First-principles data

Sc2In2GaN5 (R3m)
functional: PET-OMat-S (machine-learned potential)
E_f: -0.66 eV atom⁻¹

Mg2HfZrO6 (Fm-3m)
functional: MACE-MPA-0 (machine-learned potential)
E_f: -2.66 eV atom⁻¹

rocksalt HfN (Fm-3m)
functional: DFT-PBEsol
DOS at EF: 0.305 states/eV per atom
mean carrier speed at the Fermi energy: 10.97 10⁵ m/s

TiTaW (Imma), -3.6% uniaxial strain along [001], other dimensions held
functional: SevenNet-l3i5 (machine-learned potential)
energy relative to the unstrained structure: 18.17 meV per atom
uniaxial tensile stress (negative in compression): -9.865 GPa

Fe2Co3Ni3 (Pmmm), -1.2% axial strain in the [100] direction
functional: DFT-PBE
average DOS within approximately ±0.2 eV of the Fermi level: 0.843 states/eV per atom
spin polarisation of the electronic states near the Fermi level: -63.08 %
largest local spin magnetic moment μ_spin: 2.704 Bohr magnetons
energy relative to the unstrained structure: 0.684 meV per atom
uniaxial tensile stress (negative in compression): -1.492 GPa

HfZrSn2Se8, sheet, -2.4% uniaxial strain in its plane, at right angles to a shortest lattice vector
functional: MACE-MPA-0 (machine-learned potential)
remark: without LO-TO splitting
highest Γ-point phonon frequency: 209 cm⁻¹

SnIn (Imma)
functional: DFT-r2SCAN
remark: doubtful: it includes the strain energy of another functional's geometry
energy relative to the ordered C2/m structure: 4.112 meV per atom

NaCsGeCl6 (F-43m)
functional: PET-MAD-S 1.6 (machine-learned potential)
remark: without LO-TO splitting
highest Γ-point phonon frequency: 311 cm⁻¹

GeSi4C5 (I-4), on the lattice of SnSi4C5
functional: DFT-PBEsol
remark: without LO-TO splitting
highest Γ-point phonon frequency: 786 cm⁻¹

Te3MoO12 (P4/mmm)
functional: TPSS
calculated minimum direct band gap: 0.341 eV

SnGeO4 (Pmn21), +1.5% uniaxial strain along [100]
functional: DFT-PBE
lattice parameter along the a axis: 3.129 Å
b-axis length: 9.283 Å
unit-cell parameter c: 4.607 Å
volumetric mass density: 6.338 g/cm^3
average distance from each atom to its closest neighbor: 1.963 Å
minimum distance from Sn to its nearest neighbors: 2.048 Å

ZnPb (P-6m2)
functional: PET-MAD-S 1.6 (machine-learned potential)
average volume per atom: 24.4 A^3/atom

tetragonal LaC2
functional: DFT-r2SCAN
average volume per atom: 17.1 A^3/atom
expt.: volume 16.95 Å³/atom (diffraction)

cubic perovskite PbSnO3
functional: revTPSS
average volume per atom: 13.6 A^3/atom
expt.: PbSnO3 (Fd-3m): volume 15.39 Å³/atom (diffraction)

ScGa2AlO6 (Cm)
functional: HSEsol
calculated minimum direct band gap: 5.300 eV

Cs2LiInCl6 (P4/mmm), -0.8% biaxial strain parallel to (001)
functional: MACE-MPA-0 (machine-learned potential)
remark: doubtful: it relaxed to a cell whose proportions differ from the given one's by over 8%
average volume per atom: 32.0 A^3/atom
expt.: unstrained Cs2LiInCl6 (R-3m): volume 28.02 Å³/atom (diffraction)

Hf2CoNi3Si4 (C222)
functional: DFT-PBEsol
lattice parameter along the a axis: 5.242 Å
b-axis length: 9.650 Å
unit-cell parameter c: 5.239 Å
volumetric mass density: 8.826 g/cm^3
average distance from each atom to its closest neighbor: 2.362 Å

Mg3CdZn2O6 (Cm)
functional: MACE-MPA-0 (machine-learned potential)
E_f: -2.08 eV atom⁻¹

AuBiCl4 (C2/m)
functional: PBE+D3(BJ)
remark: doubtful
hole effective mass (harmonic mean over directions): 1.785 m₀

WN (P63/mmc), -3% biaxial strain parallel to (0001)
functional: DFT-PBEsol
calculated energy band gap: 0.00 eV

Sn2BiNbO6, 2D sheet, ε_biax = +1.6% in plane
functional: DFT-r2SCAN
energy relative to the unstrained structure: 4.728 meV per atom
average in-plane stress σ2D (+ tensile, − compressive): 1.953 N/m

BaCaCd4Sb4 (P2/m), uniaxially strained by +4.5% along [010], zero transverse strain
functional: DFT-PBE
remark: doubtful
average DOS within approximately ±0.2 eV of the Fermi level: 0.043 states/eV per atom

TiWC (P3m1)
functional: SevenNet-0 (machine-learned potential)
bulk modulus K: 224 GPa

PdPt2NiSi4 (Pm), at 4 GPa
functional: PBEsol+SOC
average DOS within approximately ±0.2 eV of the Fermi level: 0.278 states/eV per atom

ordered SnSe0.75S1.25 (Cm)
functional: r2SCAN+rVV10
hole effective mass (harmonic mean over directions): 0.618 m₀

L10 PtMn, +3% axial strain in the [001] direction
functional: DFT-PBEsol
remark: doubtful: the run may have ended in a false, metastable or unconverged electronic or spin state
strain averaged over the two transverse directions: -1.034 %

ordered Hf0.75Zr0.25O2 (Amm2)
functional: optB88-vdW
average volume per atom: 11.1 A^3/atom

WNiCuAl (P4mm)
functional: DFT-PBE
volumetric mass density: 10.54 g/cm^3
average distance from each atom to its closest neighbor: 2.541 Å
lattice parameter along the a axis: 2.761 Å
unit-cell parameter c: 6.881 Å
⟨d⟩ from the W site to its 14 NNs: 2.818 Å

HfO2 (P42/nmc), -2% biaxial strain in the (110) plane
functional: DFT-PBE
average volume per atom: 10.9 A^3/atom
expt.: unstrained HfO2 (P21/c): volume 11.53 Å³/atom (diffraction)

rocksalt CaO, (001) plane strained biaxially by +3%, remaining dimensions unchanged
functional: r2SCAN+D3(BJ)-ATM
total (electronic + ionic) dielectric constant: 17.2
expt.: unstrained CaO (Fm-3m): static permittivity 11.8 (ceramic, at 1 MHz)

Pd2Ni2SiGe3 (Pm), (001) plane strained biaxially by -3%, remaining dimensions unchanged
functional: DFT-PBE
average DOS within approximately ±0.2 eV of the Fermi level: 0.324 states/eV per atom
energy relative to the unstrained structure: 29.27 meV per atom
average in-plane normal stress (+ tensile, − compressive): -10.89 GPa

HfZrCSe (R3m), +1.2% biaxial strain parallel to (0001)
functional: DFT-PBEsol
out-of-plane strain normal to (0001): -0.835 %